Sr2MgTeO6 (space group I4/m) / G0W0@r2SCAN (with r2SCAN's spin-orbit coupling added) / theoretical min. direct gap (G0W0, incl. SOC): 5.60 eV / theoretical minimum direct gap minus fundamental gap from G0W0 with spin-orbit coupling: 0.00 eV
CaPtTe2Cl2 (space group P-3m1) / r2SCAN+rVV10 / net spin moment: 0.00 μ_B/atom
ZnAlNOF$_{6}$ (space group P3, trigonal) / HSE06+D3 / theoretical bandgap: 5.03 eV
CdAu$_{2}$SnS$_{4}$ (space group C2/c, monoclinic) / HSEsol / theoretical bandgap: 1.34 eV
ZnBeTe$_{2}$ (space group I$\bar{4}$2d, tetragonal) / QSGW with the vertex / fundamental gap from vertex-corrected quasiparticle self-consistent GW: 3.26 eV / minimum direct band gap from QSGW with vertex corrections: 3.34 eV
Mg4BeSi10O25 (space group Ccc2) / DFT-r2SCAN / crystal density: 2.37 g/cc / decomposition energy ΔE$_{d}$ (compound minus competing phases): 42 meV per atom / cohesive energy E$_{c}$: 6.21 eV atom⁻¹
Al$_{3}$Ge (space group Cmcm, orthorhombic) / DFT-r2SCAN / net spin moment: 0.00 μ_B/atom
LiMn$_{2}$B$_{7}$ (space group Pm, monoclinic) / DFT-r2SCAN / net spin moment: 0.00 μ_B/atom
Al$_{2}$WN$_{4}$ (space group R$\bar{3}$, rhombohedral) / r2SCAN, at 300 K with vibrations / phonon-corrected volume V at room temperature from the r2SCAN meta-GGA: 13.09 Å³ per atom
Rb$_{2}$Sn$_{2}$O$_{3}$ (space group R$\bar{3}$m, rhombohedral) / r2SCAN+rVV10 / bulk elastic modulus: 33 GPa
ScAlO$_{3}$ (space group Pbcn, orthorhombic) / DFT-r2SCAN / crystal density: 3.29 g/cc / decomposition energy ΔE$_{d}$ (compound minus competing phases): 48 meV per atom / cohesive energy E$_{c}$: 6.76 eV atom⁻¹; vs lab value: ScAlO3 (perovskite, Pnma): density 4.28 g/cm³
GdRuZnB$_{6}$ (space group Pbam, orthorhombic) / DFT-r2SCAN / bulk elastic modulus: 211 GPa
Sn$_{4}$Sb$_{2}$Te (space group R$\bar{3}$m, rhombohedral) / r2SCAN, for the best-conducting or the mean polarisation (remark: above a zero of ε1 at 0.33 eV that is too damped to count) / lowest plasmon resonance energy (max-conductivity or avg. polarization): 14.55 eV
ZnPt2O5 (space group C2/m) / DFT-HSE06 / net spin moment: 0.00 μ_B/atom
ZrOS (space group P2$_{1}$3, cubic) / G0W0@r2SCAN, with spin-orbit coupling where it matters, at 300 K / conduction-band density of states mass from G₀W₀: 3.19 m_0
Gd$_{8}$Sc$_{8}$W$_{7}$TeO$_{48}$ (space group P1, triclinic) / DFT-r2SCAN / crystal density: 7.10 g/cc / decomposition energy ΔE$_{d}$ (compound minus competing phases): -9 meV per atom / cohesive energy E$_{c}$: 6.78 eV atom⁻¹
NdNiGe2 (space group Cmcm) / DFT-r2SCAN / transport spin polarization (negative if minority spins dominate): 0.00 % / minimum directional plasma frequency: 3.43 eV / highest Drude plasma frequency along any direction: 4.81 eV / ρλ figure of merit: 15.8 10⁻¹⁶ Ω m² / resistivity–mean free path product along the most favorable axis: 13.5 10⁻¹⁶ Ω m² / resistivity–mean free path product along the least favorable axis: 22.7 10⁻¹⁶ Ω m²
SnGe$_{2}$Si (space group I$\bar{4}$2d, tetragonal) / DFT-r2SCAN / net spin moment: 0.00 μ_B/atom
(30$\bar{1}$)-oriented Al$_{3}$Te$_{5}$ surface (space group P2$_{1}$/c, monoclinic) / DFT-r2SCAN / E$_{vac}$ − E$_{VBM}$: 5.27 eV
(110)-oriented Ta$_{2}$BeB$_{2}$ surface (space group P4/mbm, tetragonal) / DFT-r2SCAN / surface formation energy: 2.97 J/m^2
Tl4PbBi3 (space group P3m1) / DFT-r2SCAN / mean atomic volume: 32.8 Å³ per atom
NbTcGa$_{2}$Al$_{8}$ (space group P312, trigonal) / DFT-r2SCAN / mean atomic volume: 15.3 Å³ per atom
TiPdSb (space group F$\bar{4}$3m, cubic) / r2SCAN, from the Fermi surface / ⟨ħω_p⟩: 1.26 eV
TiN (space group P6$_{3}$/mmc, hexagonal), non-spin-polarized / DFT-r2SCAN / mean atomic volume: 9.6 Å³ per atom; vs lab value: TiN (Fm-3m): volume 9.49 Å³/atom (diffraction)